| Formula | Space group | Case | observed | Theory | Remark | Result |
|---|---|---|---|---|---|---|
| F6 In1 P1 | R-3 | - | - | r²SCAN | - | hole effective mass (harmonic mean over directions) 4.002 m0 |
| Au2NiSn | P4/mmm | - | - | HSE12s | - | lowest ω_opt(Γ) (< 0 if imaginary) 46.27 cm-1 |
| Ba1 F6 Mn2 | P-31m | spins up-up-down | - | PBEsol+U | - | largest single-site spin moment (m_max) 4.231 μ_B; relative total energy (ferromagnetic start = 0) -0.037 meV per Mn atom |
| Sc1 Te2 | Immm | - | - | SevenNet-l3i5 (machine-learned potential) | - | polycrystalline shear modulus in the Voigt-Reuss-Hill approximation 16.37 GPa; Young's modulus (Voigt–Reuss–Hill average) 43.60 GPa; Poisson's ratio (Hill) 0.332; polycrystalline longitudinal sound velocity 3.312 km s⁻¹; transverse acoustic velocity v_T in polycrystalline form 1.661 km s⁻¹; Debye temperature derived from elastic moduli 182.7 K |
| Ir1 Mn1 Pt6 | I4/mmm | -1.2% biaxial strain in the (001) plane | - | r2SCAN+rVV10 | - | total magnetic moment per atom 0.00 Bohr magnetons per atom |
| H2 I4 La1 Sc1 | C2/m | - | - | SOGGA | doubtful: it includes the strain energy of another functional's geometry | E_f -1.30 eV atom⁻¹ |
| CrB-type ZrSi | - | +0.75% uniaxial strain along [100] | - | HSE | - | density of states within about 0.2 eV of the Fermi energy 0.220 states/eV per atom; mean carrier speed at the Fermi energy 5.606 10⁵ m/s; E_strain 0.520 meV per atom; uniaxial stress σ (positive in tension) 1.304 GPa |
| La2Co2PbGe3Si2 | Ima2 | - | - | MACE-MPA-0 (machine-learned potential) | - | E_f -0.49 eV atom⁻¹ |
| moganite (SiO2) | - | +3% uniaxial strain along [100] | unstrained SiO2 (C2/c): volume = 12.67 Å³/atom (298 K, diffraction) | r²SCAN | - | volume per atom 13.0 A^3/atom |
| Al5 Co4 Ta1 | P4/mmm | - | - | HSE | - | volume per atom 12.2 A^3/atom |
| Ga2 Mg1 S1 Se3 | P1 | -1% uniaxial strain along [001] | - | r²SCAN | - | volume per atom 24.6 A^3/atom |
| Co3 Nb2 Ni1 | R-3m | - | - | MACE-MPA-0 (machine-learned potential) | - | volume per atom 12.8 A^3/atom |
| Al2 Fe5 Ga1 | P42/mmc | - | - | GGA-PBEsol | - | total magnetic moment per atom 0.55 Bohr magnetons per atom |
| Ag1 Bi1 In1 | R3m | - | - | r²SCAN | - | volume per atom 25.4 A^3/atom |
| In1 S2 Sb3 Te4 | Pm | +2% biaxial strain in the (001) plane | - | SevenNet-0+D3(BJ) (machine-learned potential) | - | volume per atom 28.8 A^3/atom |
| Au1 B1 Se2 | I-42d | - | - | r²SCAN | - | conduction-band effective mass 0.10 m0 |